{"formula": "tetragonal rutile stannic oxide", "case": "(100) surface plane, 11.9 Å thin film", "xc": "r2SCAN", "calculated electronic band gap [eV]": 1.96, "measured": "bulk SnO2 (rutile, P42/mnm): band gap = 3.7 eV (0 K)"}
{"formula": "CuTe2Cl", "sg": "P21/c", "case": "sheet, 1 layer", "xc": "PBE+D3(BJ)", "calculated electronic band gap [eV]": 0.84, "measured": "bulk CuTe2Cl (P21/c): optical gap = 1.2 eV (single crystal, 298 K, spectral reflectance)"}
{"formula": "ordered GaSe₀.₇₅S₀.₂₅", "sg": "Cm", "case": "sheet, 1 monolayer", "xc": "GLLB-SC", "calculated electronic band gap [eV]": 3.41}
{"formula": "SnSe₂ (tin(IV) selenide)", "sg": "Fd-3m", "xc": "PBE+D3(BJ)", "calculated electronic band gap [eV]": 0.15, "measured": "SnSe2 (P-3m1): band gap = 1.2 eV (300 K, optical absorption)"}